Within DFT (r2SCAN), BaPdCuGa (R3m, rhombohedral) ((0001) biaxial strain, ε = -3%) is found to have a mean atomic volume of 22.5 Å³/atom.
Within PET-MAD-S 1.6+D3(BJ) (machine-learned potential), NaLiCdSnTe4 (I-4) is found to have a mean atomic volume of 34.6 Å³/atom.
Au₃Ag (Fmmm, orthorhombic) was studied in PET-OMat-S (machine-learned potential), where its mean atomic volume equals 17.9 Å³/atom.
Within DFT (PBEsol), Al₂In₂PAs₃ (C2/m, monoclinic) is found to have a mean atomic volume of 19.7 Å³/atom.
Hf₃NbC₂N₂ (P6̄m2, hexagonal) was studied in SevenNet-l3i5 (machine-learned potential), where its mean atomic volume equals 12.1 Å³/atom.
Within hybrid DFT (HSE06), LaCo₄Ga (Cmmm, orthorhombic) is found to have a mean atomic volume of 16.6 Å³/atom.
Within DFT (PBEsol), BaSrAuAs (F-43m) is found to have a mean atomic volume of 28.5 Å³/atom.
NbAgCo₂Ni₂ (Imm2, orthorhombic) was studied in DFT (LDA) (remark: doubtful), where its mean atomic volume equals 11.8 Å³/atom.
ScNi₂In (Fm3̄m, cubic) was studied in DFT (PBEsol), where its mean atomic volume equals 14.8 Å³/atom.
Within MACE-MPA-0 (machine-learned potential), CsLi₂RhCl₆ (R3̄, rhombohedral) is found to have a mean atomic volume of 29.0 Å³/atom.
Within PET-OMAD-S (machine-learned potential), LaZnGe (P6̄m2, hexagonal) is found to have a mean atomic volume of 22.4 Å³/atom.
BaSrZn₄In₂Ga₂ (Amm2, orthorhombic) was studied in PET-OMat-S (machine-learned potential), where its mean atomic volume equals 23.9 Å³/atom.
Within DFT (PBEsol), InGa₄PAs₄ (R3m, rhombohedral) ((0001) biaxial strain, ε = -0.75%) is found to have a mean atomic volume of 22.9 Å³/atom.
Within PET-MAD-S 1.6+D3(BJ) (machine-learned potential), InBN₂ (P4̄m2, tetragonal) (at 4.5 GPa) is found to have a mean atomic volume of 9.7 Å³/atom.
Within HSE06+D3, AlSiS₃ (P3̄1m, trigonal) is found to have a mean atomic volume of 19.9 Å³/atom.
HfNbTi₂N₄ (Cmmm, orthorhombic) was studied in TM, where its mean atomic volume equals 10.4 Å³/atom.
CsNdS2 (P63/mmc) (at 1 GPa) was studied in DFT (PBEsol), where its mean atomic volume equals 28.9 Å³/atom.
Within DFT (r2SCAN), Ti₂Rh (I4/mmm, tetragonal) (ε_[001] = -1%, uniaxial) is found to have a mean atomic volume of 15.1 Å³/atom.
Within vdW-DF2, CsInS2 (R-3m) is found to have a mean atomic volume of 30.3 Å³/atom.
Hf2Se3Te (P3m1) was studied in r2SCAN+D3(BJ), where its mean atomic volume equals 26.6 Å³/atom.
TiPtAl (P6₃/mmc, hexagonal) was studied in HISS, where its mean atomic volume equals 15.1 Å³/atom.
Within DFT (LDA), BaBi₂S₃O₃ (Cm, monoclinic) is found to have a mean atomic volume of 20.8 Å³/atom.
Within hybrid DFT (HSE06), tetragonal barium titanate (P4mm, tetragonal) is found to have a mean atomic volume of 12.9 Å³/atom. Measurements on it find a volume of 12.86 Å³/atom (diffraction).
W₂Mo₂Si₇Ge (I4mm, tetragonal) (at 1.5 GPa) was studied in HISS+SOC, where its mean atomic volume equals 13.2 Å³/atom.
Ag₂HgSiSTe₃ (Cm, monoclinic) was studied in r2SCAN+SOC, where its mean atomic volume equals 29.4 Å³/atom.
MgIn2SnAs4 (I-42m) (at 0.5 GPa) was studied in DFT (r2SCAN), where its mean atomic volume equals 27.8 Å³/atom.
Within rigid-ion Morse (force field), Ti₃GeO₈ (Pmmm, orthorhombic) is found to have a mean atomic volume of 10.2 Å³/atom.
Within SevenNet-0 (machine-learned potential), TaMo (Amm2, orthorhombic) is found to have a mean atomic volume of 17.0 Å³/atom.
La₂GeTiO₆ (R3̄, rhombohedral) was studied in MACE-MPA-0 (machine-learned potential), where its mean atomic volume equals 13.7 Å³/atom.
Within SevenNet-0+D3(BJ) (machine-learned potential), Ba₂LaTaO₆ (R3̄, rhombohedral) is found to have a mean atomic volume of 16.3 Å³/atom.
magnesium hafnate (MgHfO₃) (Cmcm, orthorhombic) was studied in DFT (r2SCAN), where its mean atomic volume equals 11.1 Å³/atom.
Within PET-OMat-S (machine-learned potential), HfGa₇ (Fm3̄m, cubic) is found to have a mean atomic volume of 18.1 Å³/atom.